Simulation summary

| compound | space group | case | method | remark | result | lab value |
|---|---|---|---|---|---|---|
| AgRhO$_2$ | P6$_3$/mmc, no. 194 | constrained to the AuRhO$_2$ lattice | HSE06 | - | computed min. direct gap 2.671 eV | - |
| LiAlSe2O8 | C2/m | - | DD-r²SCANH | - | computed min. direct gap 7.453 eV | - |
| In$_7$P$_5$As$_2$ | R3m, no. 160 | - | PBEsol | - | polycrystalline shear modulus in the Voigt-Reuss-Hill approximation 30.26 GPa; Young's modulus (Voigt–Reuss–Hill average) 78.26 GPa; elastic stiffness coefficient c$_{11}$ 110.0 GPa; elastic stiffness coefficient c$_{12}$ 43.23 GPa; elastic stiffness coefficient c$_{13}$ 35.95 GPa; elastic stiffness coefficient c$_{33}$ 117.3 GPa | - |
| SrHfO$_3$ (strontium hafnium oxide) | R3c, no. 161 | constrained to the CaHfO$_3$ lattice | PBEsol | - | computed min. direct gap 4.187 eV | SrHfO3 (Pnma): band gap 6.1 eV (film, spectroscopic ellipsometry) |
| Fr$_2$K$_2$OBr$_2$ | I4/mmm, no. 139 | constrained to the Fr$_2$K$_2$OI$_2$ lattice | r2SCAN | - | average nearest-neighbor distance 3.006 angstrom; ⟨d$_{NN}$⟩ (Br site, 9-fold coordination) 3.847 angstrom | - |
| NaBiSe$_2$ | R-3m, no. 166 | - | r2SCAN | - | average volume per atom 26.9 Å^3/atom | - |
| Cs2CdSnBr6 | Fm-3m | - | BEEF-vdW | - | average volume per atom 39.4 Å^3/atom | - |
| TaNbSiC$_3$ | P3m1, no. 156 | - | HISS | - | bulk modulus K 227 GPa | - |
| Fr$_2$K$_4$I$_4$BrCl | Cm, no. 8 | - | r2SCAN | - | ω$_{max}$(Γ) of the simulation cell 138.1 cm-1; mixing energy relative to FrK$_2$I$_2$Br and FrK$_2$I$_2$Cl in the Cm structure 1.004 meV/atom | - |
| Cu$_2$CdSnSTe$_3$ | Cm, no. 8 | 0.5 GPa | HSE06 | - | computed min. direct gap 0.801 eV | - |
| InAl$_3$Sb$_4$ | R3m, no. 160 | constrained to the GaAl$_3$Sb$_4$ lattice | PBEsol | without LO-TO splitting | ω$_{max}$(Γ) 337 cm-1 | - |
| Ca$_8$N$_2$P$_2$TeSe | Amm2, no. 38 | - | PBEsol | - | effective mass of electrons 0.33 m_0 | - |
| SnB$_2$O$_3$Cl$_2$ | P31m, no. 157 | - | HSE06+BSE | - | lowest direct exciton binding energy 0.631 eV; n at 589 nm including e–h interaction 2.345 | - |
| YIrAl | P-62m, no. 189 | - | PET-OMAD-S (machine-learned potential) | - | bulk modulus K 123 GPa | - |
| Ti$_3$Cu | P4/mmm, no. 123 | - | PET-OMAD-S (machine-learned potential) | - | elastic stiffness coefficient c$_{44}$ 70.53 GPa; Poisson's ratio (Hill) 0.357; v$_L$ (polycrystal) 5.313 km/s; polycrystalline shear wave velocity 2.505 km/s; Debye temperature Θ$_D$ from the average sound velocity 338.9 K | - |
| BiAsSe3 | R3m | at 3 GPa | rVV10 | without LO-TO splitting | ω$_{max}$(Γ) 209 cm-1 | - |